[DFT (LDA)] Hf2SiGeO8 (I-4m2): calculated band-gap energy = 5.00 eV
[HSE12s] 3R-niobium(IV) sulfide (R3m), +4.5% shear strain between [11-20] and [0001]: calculated band-gap energy = 0.00 eV [observed: unstrained NbS2 (phase not stated): band gap = 0 eV (a metal, no gap)]
[HSE06+D3(BJ)] 3R-molybdenum(IV) selenide (R3m), +1.5% uniaxial strain along [11-20], other dimensions held: calculated band-gap energy = 1.35 eV [observed: MoSe2 (R3m): optical gap = 1.54 eV (nanostructure, 1 layer, photoluminescence)]
[HISS] LuScTe2BrCl (Pmm2), +1.5% biaxial strain in the (001) plane: calculated band-gap energy = 1.78 eV
[DFT-PBEsol] Zn4Sn3GeN8 (P1): calculated band-gap energy = 0.46 eV
[WC] B1 zinc monoxide, +0.75% biaxial strain in the (110) plane: calculated band-gap energy = 0.78 eV [observed: unstrained ZnO (hexagonal, P63mc): band gap = 3.3 eV]
[DFT (r2SCAN)] MgIr3 (Imm2), -1.5% biaxial strain in the (001) plane: calculated band-gap energy = 0.00 eV
[DFT (r2SCAN)] CuSiP2 (P-4m2): calculated band-gap energy = 0.00 eV